- PbClBr in Pnma: HSE06 computed widest gap near the Fermi level 4.364 eV, computed gap between filled and empty levels 4.364 eV
- Ga5AlAs4Sb2 in P3m1, substitutional Te impurity at the Sb site (Te_Sb) (next to 4 Ga), on 1 of 8 sublattice sites: HSE06 computed widest gap near the Fermi level 0.260 eV, computed gap between filled and empty levels 0.000 eV
- AsP, sheet: HISS computed widest gap near the Fermi level 2.805 eV, computed gap between filled and empty levels 2.805 eV
- Pb4Sn2SeTe5 in P3m1, substitutional Ge impurity at the Pb site (Ge_Pb) (site 4 of 4), on 1 of 12 sublattice sites: AK13 computed widest gap near the Fermi level 1.175 eV, computed gap between filled and empty levels 1.175 eV
- high-pressure hexagonal lithium carbonate, neutral vacant C site (Va_C), 36 atoms/cell: DD-PBE0 computed widest gap near the Fermi level 7.355 eV, computed gap between filled and empty levels 7.355 eV [measured: undoped Li2CO3 (C2/c): optical gap 7.5 eV (roughly, between 7.1 and 7.6 eV by the onset's assumed shape, at 295 K, by reflection electron energy loss spectroscopy)]
- Ge3Bi11SeTe21 in P31m: B3LYP (remark: doubtful) computed widest gap near the Fermi level 0.738 eV, computed gap between filled and empty levels 0.738 eV
- CdZn2S3 in Imm2, neutral Zn vacancy, 30-atom cell: r2SCAN (remark: doubtful: the moment doesn't fit the electron count, so bands are partly filled on this k-mesh) computed widest gap near the Fermi level 2.146 eV, computed gap between filled and empty levels 0.000 eV
- Ga5AlN4As2 in Cm, neutral vacant As site (Va_As) (next to 2 Al and 2 Ga), 36 atoms/cell: B3PW91 computed widest gap near the Fermi level 0.387 eV, computed gap between filled and empty levels 0.000 eV
- Al8P2As3Sb3 in Cm, substitutional S impurity at the Sb site (S_Sb) (site 3 of 3), on 1 of 6 sublattice sites: HSE06 computed widest gap near the Fermi level 1.037 eV, computed gap between filled and empty levels 0.000 eV
- TiSn2O6 in P42/mnm: HSE06 computed widest gap near the Fermi level 3.575 eV, computed gap between filled and empty levels 3.575 eV
- Bi2OS2 in Cmme: HSE06+D3(BJ) computed widest gap near the Fermi level 1.357 eV, computed gap between filled and empty levels 1.357 eV [measured: Bi2OS2 (P4/nmm): optical gap 0.99 eV (from a Tauc plot that assumes a direct transition, at an unstated temperature, by diffuse reflectance, on a powder)]
- MgZnSn2As4 in I-4: OFR2 computed widest gap near the Fermi level 0.350 eV, computed gap between filled and empty levels 0.350 eV
- ilmenite-type cadmium metastannate, substitutional Rh impurity at the Sn site (Rh_Sn), on 1 of 8 sublattice sites: r2SCAN+D3(BJ)-ATM (remark: doubtful: the run may have ended in a false, metastable or unconverged electronic or spin state) computed widest gap near the Fermi level 0.653 eV, computed gap between filled and empty levels 0.000 eV [measured: undoped CdSnO3 (ilmenite, R-3): band gap 3.07 eV]
- tantalum tetrachloride (TaCl4) in C2/m, neutral vacant Cl site (Va_Cl) (site 1 of 3), 40 atoms/cell: optB88-vdW computed widest gap near the Fermi level 0.658 eV, computed gap between filled and empty levels 0.212 eV
- In2GaAl3N6 in Pm, Si substituting for N (site 2 of 6), 4.17% Si: HSE06 computed widest gap near the Fermi level 1.050 eV, computed gap between filled and empty levels 1.050 eV, net spin moment of the cell 1 μB, largest spin moment on one atom 0.220 μB
- Ba3Sc2Cu2O5S2 in I4/mmm, substitutional Cd impurity at the Cu site (Cd_Cu), on 1 of 4 sublattice sites: HSE06 (remark: doubtful: a hybrid seldom loses a moment, so this one has probably kept a false state from its start) computed widest gap near the Fermi level 2.306 eV, computed gap between filled and empty levels 0.000 eV, net spin moment of the cell 0.000 μB, largest spin moment on one atom 0.000 μB [measured: undoped Ba3Sc2Cu2O5S2 (I4/mmm): band gap 3.24 eV (powder, diffuse reflectance)]
- In5Al2PAs6 in Imm2: PBEsol computed widest gap near the Fermi level 0.248 eV, computed gap between filled and empty levels 0.248 eV
- Bi3SbTe6 in P21/m: HSE06 computed widest gap near the Fermi level 0.922 eV, computed gap between filled and empty levels 0.922 eV
- KSn2I5 in Fmmm, substitutional Ag impurity at the Sn site (Ag_Sn), on 1 of 8 sublattice sites: mTASK computed widest gap near the Fermi level 2.497 eV, computed gap between filled and empty levels 0.000 eV
- Sr2SnO4 in P42/ncm, As substituting for Sn, 1 in 4: HSE06 computed widest gap near the Fermi level 2.588 eV, computed gap between filled and empty levels 0.000 eV [measured: undoped Sr2SnO4 (Cmce): optical gap 4.6 eV (roughly, at an unstated temperature, by optical absorption)]
- WMo2Se2Te4 in P-6m2, neutral Mo-on-W antisite defect (Mo_W), 36 atoms/cell: HSE06 computed widest gap near the Fermi level 0.772 eV, computed gap between filled and empty levels 0.772 eV
- Bi2Ge3O9 in P63/m, substitutional Ti impurity at the Ge site (Ti_Ge), on 1 of 6 sublattice sites: HSE06 computed widest gap near the Fermi level 4.509 eV, computed gap between filled and empty levels 4.509 eV
- BaSr2MoN4 in Pmn21, substitutional P impurity at the N site (P_N) (site 1 of 3), on 1 of 16 sublattice sites: PBEsol computed widest gap near the Fermi level 1.992 eV, computed gap between filled and empty levels 1.992 eV
- Na3Ca3AlAs4 in P63mc, Se substituting for As (4-fold site), 1 in 16: PBEsol computed widest gap near the Fermi level 0.852 eV, computed gap between filled and empty levels 0.000 eV